First-principles data

WC predicts that the Ba-Ni compound Ba$_4$Ni (Fdd2) ((001) in-plane biaxial strain of +2%, no out-of-plane cell relaxation) has a DOS within ~0.2 eV of E$_F$ of 0.756 states/eV per atom.
HSE06 hybrid DFT gives Rb2TlTb3S6 (C2/m) (at 0.5 GPa) (remark: doubtful: the k-points may have missed a band edge, or a crossing of bands) a calculated energy gap of 3.0 eV.
MS1 gives A15 Mo$_3$Pt (Pm$\bar{3}$n) ((001) plane strained biaxially by -1%) a V/N of 15 Å³ per atom. In experiments on unstrained Mo3Pt (Pm-3n), the volume is 15.50 Å³/atom (diffraction).
EAM (force field) predicts that the Ni-Cu-Au compound Ni$_8$CuAu$_3$ (P$\bar{6}$m2) has a lowest ω$_{opt}$(Γ) (< 0 if imaginary) of -63.66 cm^-1.
HSE06+D3 predicts that C$_{16}$H$_4$F$_6$N$_2$S$_2$ (P$\bar{1}$) has a V/N of 12 Å³ per atom. When C16H4F6N2S2 (P-1) is measured, the volume is 11.86 Å³/atom (93 K, diffraction).
r²SCAN-L predicts that Pb7SnSe8 (Fm-3m) (+1% biaxial strain in the (001) plane) has a calculated minimum direct band gap of 0.333 eV.
DFT (PBEsol) gives W2Ir4CuNi (P4/nmm) (-1.5% biaxial strain in the (001) plane) a V/N of 14 Å³ per atom.
r2SCAN meta-GGA predicts that Sr$_3$AsClBr$_2$ (P4/mmm) ((001) plane strained biaxially by +0.5%) has a harmonic mean of the directional hole effective masses of 0.422 m_0, an energy difference ΔE with respect to the unstrained lattice of 0.357 meV per atom and an average in-plane normal stress (+ tensile, − compressive) of 0.438 GPa.
SevenNet-l3i5 (machine-learned potential) predicts that Be$_2$CuGaTe$_4$ (beryllium copper gallium telluride) (I$\bar{4}$2m) has a c$_{44}$ of 30.06 GPa, a Poisson's ratio (Hill) of 0.288, a polycrystalline longitudinal sound velocity of 3.788 km/s, an isotropic aggregate V$_S$ of 2.068 km/s and a Debye temperature derived from elastic moduli of 232.8 K.
DFT (PBEsol) predicts that the Ag-Sn compound Ag$_6$Sn (R$\bar{3}$m) has a DOS within ~0.2 eV of E$_F$ of 0.265 states/eV per atom.
r2SCAN meta-GGA predicts that the Pd-Ag-Cu-Sn compound Pd$_5$Ag$_2$Cu$_2$Sn$_3$ (Imm2) (+2.4% uniaxial deformation along [001]) has a maximum distance from Ag to its first-shell neighbors of 3.241 Å and an average Poisson strain of -0.904 %.
r2SCAN meta-GGA predicts that BaCaAg$_2$As$_2$ (barium calcium silver arsenide) (P$\bar{3}$m1) has an a of 4.547 Å, a c of 8.338 Å, a density of 6.038 g/cm³ and a mean nearest-neighbour (NN) spacing of 2.857 Å.
SG4 predicts that InGa$_3$Al$_2$N$_6$ (indium gallium aluminum nitride) (C222) has a calculated energy gap of 1.7 eV.
HSE06 hybrid DFT gives ordered Zr$_{0.5}$Ti$_{0.5}$Si$_2$ (P$\bar{1}$) a DOS within ~0.4 eV of E$_F$ of 0.203 states/eV per atom.
BEEF-vdW predicts that ZrMnRhGe (F-43m) has a K$_0$ of 178 GPa.
r²SCAN-L gives ZnSiCl$_6$ (R$\bar{3}$) an electron effective mass of 0.57 m_0.
mBJ predicts that YGeTaO$_6$ (P312) ((0001) plane strained biaxially by -3%) has an electron effective mass of 1.29 m_0.
r2SCAN meta-GGA predicts that SrCd$_2$Sb$_2$ (strontium cadmium antimonide) (P$\bar{3}$m1) has an arithmetic mean of the Voigt and Reuss shear moduli of 20.90 GPa, a Young's modulus (Voigt–Reuss–Hill average) of 53.89 GPa, a c$_{11}$ of 83.14 GPa, a c$_{12}$ of 28.78 GPa and a c$_{13}$ of 23.66 GPa.
PBEsol+D3 gives Ag$_2$AlGaTe$_4$ (silver aluminum gallium telluride) (I$\bar{4}$) a calculated energy gap of 0.8 eV.
SCAN gives FeB-type manganese monoboride a magnetization M of 1.0 Bohr magnetons per atom. Experiment gives it a saturation moment per atom of 0.96 μB (extrapolated to 0 K).
PET-OMat-S (machine-learned potential) gives PtFeP$_2$ (platinum iron phosphide) (P2$_1$/m) a V/N of 13 Å³ per atom.
rVV10 gives hexaiodobenzene (C$_6$I$_6$) a V/N of 25 Å³ per atom. When it is measured, the volume is 25.07 Å³/atom (100 K, diffraction).
PET-OMAD-S (machine-learned potential) predicts that YGe$_2$ (yttrium germanide) (P6/mmm) has a V/N of 21 Å³ per atom.
r2SCAN meta-GGA gives tetragonal silver gallium sulfide ((100) plane strained biaxially by +3.6%) an electron effective mass of 0.17 m_0.